Computed values

r2SCAN predicts that tetragonal Tl2MgGeS4 (I-42m) (remark: without LO-TO splitting) has a highest zone-center phonon of 396 cm⁻¹.

PET-MAD-S 1.6 (machine-learned potential) gives tetragonal LiCd2AlSe4 (I-42m) a shear modulus (Hill average) of 18.19 GPa, a Young's modulus (Hill average) of 47.81 GPa, an elastic constant C11 of 59.15 GPa, an elastic constant C12 of 31.44 GPa, an elastic constant C13 of 37.04 GPa and an elastic constant C33 of 56.08 GPa.

r2SCAN gives monoclinic Mg6SSe2Te3 (Pm) ((100) biaxial strain, ε = -2.4%) an energy relative to the unstrained cell of 7.076 meV/atom and a mean in-plane stress, positive in tension of -1.627 GPa.

revTPSS predicts that B1 YS has a volume of 20.9 Å³ per atom. Experiment gives it a volume of 20.65 Å³/atom (diffraction).

rev-vdW-DF2 gives cubic RhSn2 (Fm-3m) a lowest optical phonon at the zone centre (negative if imaginary) of 132.1 cm⁻¹.

r2SCAN predicts that trigonal CsScS2 (P-3m1) has a formation energy of -1.94 eV per atom.

rigid-ion Morse (force field) gives ramsdellite TiO2 (Pnma) a lowest optical phonon at the zone centre (negative if imaginary) of 62.98 cm⁻¹.

PBEsol gives In2Ga2As3Sb (Amm2) a formation energy of -0.18 eV per atom.

PBEsol predicts that FrScS2 (P63/mmc) (on the lattice of FrScSe2) has a static dielectric constant of 23.1.

LDA predicts that tetragonal BaRh2GeAs (I4mm) ((001) in-plane biaxial strain of +3%, no out-of-plane cell relaxation) has a density of states within about 0.2 eV of the Fermi level of 0.606 states/eV per atom.

r2SCAN gives monoclinic Ba2Co3IrCu2 (Pm) a density of states within about 0.4 eV of the Fermi level of 0.599 states/eV per atom, a spin polarisation near the Fermi level of -28.75 %, a highest zone-centre vibration of the computed cell of 274.0 cm⁻¹, a largest spin moment on one atom of 1.802 μB and an energy of mixing from BaIr2Cu and BaCo2Cu in the R3m structure of -40.86 meV/atom.

r2SCAN predicts that orthorhombic Ti3Ta6MoW2 (Immm) has a density of states within about 0.4 eV of the Fermi level of 1.095 states/eV per atom, a highest zone-centre vibration of the computed cell of 240.3 cm⁻¹ and an energy of mixing from TiTa2Mo and TiTa2W in the Immm structure of 0.390 meV/atom.